First-principles data

Within r2SCAN meta-GGA, KLiMoO4 (space group Cc) is found to have a calculated band gap of 4.99 eV.
BiTaBrF7 (space group P1) was studied in r2SCAN meta-GGA, where its volume equals 17.7 Å³ per atom.
Within r²SCAN+rVV10, Nb3AsTe3 (space group P63/m) is found to have a highest plasma frequency of any direction of 2.22 eV and a ratio of the highest to the lowest plasma frequency of 1.69.
Within r2SCAN meta-GGA, platinum(IV) oxide (space group Fd-3m) is found to have a density of 9.02 g/cm³, an energy above competing phases of 73 meV/atom and a cohesive energy of 4.34 eV/atom. As measured, PtO2 (P-3m1) has a density of 10.2 g/cm³.
Y2Be2SiO7 (space group P-421m) was studied in G₀W₀@r²SCAN (with r²SCAN's spin-orbit coupling added), where its calculated least direct gap by G0W0 with spin-orbit coupling equals 8.03 eV and its calculated excess of the least direct gap over the band gap by G0W0 with spin-orbit coupling equals 0.02 eV.
lithium metagermanate (space group Pna21) was studied in r2SCAN meta-GGA, where its calculated least direct gap equals 4.22 eV. In the lab, Li2GeO3 (Cmc21) shows an optical gap of 6.0 eV.
sodium hexafluorophosphate (space group R-3) was studied in r²SCAN+rVV10, where its volume equals 15.1 Å³ per atom. Experimentally, NaPF6 (Fm-3m) has a volume of 13.79 Å³/atom (diffraction).
SrGaGe (space group P-6m2) was studied in r2SCAN meta-GGA, where its energy of formation equals -0.61 eV per atom.
Hg3IrF6 (space group P-31m) was studied in r²SCAN, for the best-conducting or the mean polarisation, where its energy of the lowest plasmon for the best-conducting or the mean polarisation equals 3.24 eV.
SrAuZn (space group P-6m2) was studied in DFT (PBEsol), where its density equals 7.99 g/cm³ and its states at Fermi level equals 0.53 per eV per atom.
Cs2Se3S2 (space group P212121) was studied in HSE06 hybrid DFT, where its calculated band gap equals 1.33 eV.
BeICl (space group Cmmm) (temperature: 300, bands: hse06, carriers: holes, doping: 19) was studied in AMSET (r²SCAN's bands fitted to HSE06's, with spin-orbit coupling), where its Seebeck coefficient with 10¹⁹ holes per cm³ at 300 K by AMSET equals 376 μV/K, its peak power factor with holes at 300 K by AMSET equals 4.7 μW/(cm K²), its peak power factor with holes at 300 K by AMSET along the best axis equals 9.6 μW/(cm K²), its ratio of the best axis's peak power factor with holes at 300 K by AMSET to the worst axis's at that doping equals 33.1 and its peak figure of merit with holes at 300 K for an assumed lattice equals 0.13.
holmium thiophosphate (space group I41/acd) was studied in r²SCAN+rVV10, where its energy of formation equals -1.23 eV per atom.
YSnSbO6 (space group P42nm) was studied in a calculation of effective masses (r²SCAN on HSE06's structure, without spin-orbit coupling), where its distance from the holes' edge to the other spin's equals 0.00 eV.
potassium lanthanum fluoride (space group P4/mmm) was studied in r2SCAN meta-GGA, where its electronic permittivity by r2SCAN equals 2.22.
K2Sn2BiAs (space group P21) was studied in r2SCAN meta-GGA, where its net moment equals 0.00 μB per atom.
SrPo6Te2 (space group P4/nmm) (wavelength: 350, thickness: 10) was studied in PBEsol, for the best-conducting or the mean polarisation (remark: above a zero of ε1 at 4.51 eV that is too damped to count), where its energy of the lowest plasmon for the best-conducting or the mean polarisation equals 13.60 eV.
Within r2SCAN meta-GGA, FeSnSe2 (space group Pmmn) (remark: or more) is found to have a hole mass in the heaviest direction of 50 mₑ.
NaSr3Mg4Rh2 (space group Pm) (wavelength: 633, thickness: 10) was studied in r2SCAN meta-GGA, where its mean absorption of a small sphere in water from 400 to 700 nm equals 37.0 μm² per μm³, its mean absorption of a small sphere in water from 700 to 1350 nm equals 7.6 μm² per μm³ and its mean ε2 of the transitions between bands from 800 to 2500 nm equals 31.0.
Within DFT (PBEsol), gallium germanium telluride (space group R-3m) is found to have a volume of 27.6 Å³ per atom.
Ba3Sc2WO9 (space group P-3m1) was studied in a calculation of effective masses (r²SCAN on HSE06's structure, without spin-orbit coupling), where its hole mass in the lightest direction equals 1.82 mₑ, its hole mass in the heaviest direction equals 4.73 mₑ, its holes' distance to the next band at their edge equals 0.06 eV, its electrons' least distance to the next band, among the states near their edge equals 0.07 eV and its holes' least distance to the next band, among the states near their edge equals 0.01 eV.
NaSnTeI (space group P4/nmm) was studied in HSE06 with spin-orbit coupling, where its excess of the least direct gap over the band gap by HSE06 with spin-orbit coupling equals 0.00 eV and its narrowing of HSE06's band gap by spin-orbit coupling equals 0.16 eV.
Within linear response in PBEsol, ordered BaAlGe0.5Si0.5 (space group P-6m2) is found to have an electron-phonon coupling λ of 0.79.
Within GW (G₀W₀@r²SCAN), SbIF2 (space group Amm2) (start: r²SCAN) is found to have a calculated band gap of 1.50 eV.
Within HSE06 hybrid DFT, Na2(NO3)(OH) (space group P1) is found to have a calculated least direct gap of 4.24 eV.
Ta2PdS6 (space group C2/m) was studied in vdW-DF3-opt2, where its net moment equals 0.00 μB per atom.
zirconium dibromide (space group P-3m1) (wavelength: 633, thickness: 10) was studied in PBE, from the optical spectrum, where its plasma energy of the free electrons equals 2.95 eV.
AgCuZrS3 (space group Pmma) was studied in a calculation of effective masses (r²SCAN on HSE06's structure, without spin-orbit coupling), where its hole mass in the lightest direction equals 0.26 mₑ, its hole mass in the heaviest direction equals 3.80 mₑ, its holes' distance to the next band at their edge equals 0.39 eV, its electrons' least distance to the next band, among the states near their edge equals 0.29 eV, its holes' least distance to the next band, among the states near their edge equals 0.31 eV and its distance from the electrons' edge to the other spin's equals 0.00 eV.
Th2ZnSi3 (space group P-6m2) was studied in isotropic Eliashberg theory in PBEsol, where its superconducting temperature by isotropic Eliashberg theory equals 0.1 K.
Rb2BaSnF6 (space group R3) was studied in r2SCAN meta-GGA, where its energy of formation equals -3.08 eV per atom.
LaCuSi (space group P63/mmc) was studied in PET-OMat, Reuss's bound at 300 K, on a structure that the potential relaxed and DFT didn't, where its Reuss bulk modulus at 300 K by a learned potential equals 83.1 GPa.
LaPaN2Se (space group I4mm) was studied in HSE06 hybrid DFT, where its calculated least direct gap equals 2.53 eV.